DFT results

Compound & Space group & Case & Method & Remark & Result & experiment \\
\hline
tetragonal Ti5HfC3N3 & P4mm & - & DFT (PBEsol) & - & bulk modulus 275 GPa & - \\
orthorhombic Ga2PAs & Pmc21 & - & r2SCAN meta-GGA & - & lattice constant a 3.918 Å; lattice constant b 6.783 Å; lattice constant c 6.458 Å; density 4.748 g/cm³; mean distance to the nearest neighbour 2.383 Å & - \\
Zn3STe2 & P3m1 & - & Stillinger-Weber (force field) & - & shear modulus (Hill average) 31.97 GPa; Young's modulus (Hill average) 84.97 GPa; elastic constant C11 147.6 GPa; elastic constant C12 72.36 GPa; elastic constant C13 51.71 GPa; elastic constant C33 112.0 GPa & - \\
cubic aluminum niobium oxide AlNbO4 & F-43m & - & HSE06 hybrid DFT & - & formation energy -2.97 eV per atom & - \\
orthorhombic Ga2BP3 & Imm2 & - & DFT (PBEsol) & - & longitudinal speed of sound in a polycrystal 7.071 km/s; transverse speed of sound in a polycrystal 4.231 km/s; elastic Debye temperature 543.5 K & - \\
orthorhombic strontium magnesium titanium oxide SrMg2Ti2O7 & Imm2 & under 8 GPa & r2SCAN meta-GGA & without LO-TO splitting & highest zone-center phonon 828 cm⁻¹ & - \\
tetragonal Zr-Ru-In compound Zr2RuIn & P4/mmm & - & PET-MAD-S 1.6 (machine-learned potential) & - & volume 20.1 Å³ per atom & - \\
Ti2Pd & P4/nmm & - & r²SCAN+D3(BJ)-ATM+SOC & - & volume 16.1 Å³ per atom & Ti2Pd (I4/mmm): volume 16.00 Å³/atom (diffraction) \\